Sb4O5Cl2 (P21/c): theory against experiment

Volume: calculated: rev-vdW-DF2 19.89 Å³/atom; r²SCAN+rVV10 19.35 Å³/atom | measured: 19.51 Å³/atom (293 K, diffraction)
Band gap: calculated: HSE 3.52 eV; rev-vdW-DF2 2.61 eV; DD-r²SCANH with spin-orbit coupling 4.10 eV; r²SCAN+rVV10 2.91 eV | measured: 3.38 eV (monoclinic, powder, UV-vis diffuse reflectance); 3.36 eV (monoclinic, powder, UV-vis diffuse reflectance); 3.37 eV (monoclinic, powder, UV-vis diffuse reflectance)
Density: calculated: r²SCAN+rVV10 4.98 g/cm³; rev-vdW-DF2 4.84 g/cm³ | measured: 5.01 g/cm³; 5 g/cm³
Formation energy: calculated: r²SCAN+rVV10 -1.405 eV/atom; rev-vdW-DF2 -1.347 eV/atom | measured: -350 kcal/mol, or -1.38 eV/atom (formation enthalpy); -1451.4 kJ/mol, or -1.3675 eV/atom (formation enthalpy, single crystal, 298 K); -354.5 kcal/mol, or -1.398 eV/atom (formation enthalpy, 298 K); -346.9 kcal/mol, or -1.368 eV/atom (formation enthalpy, 298 K)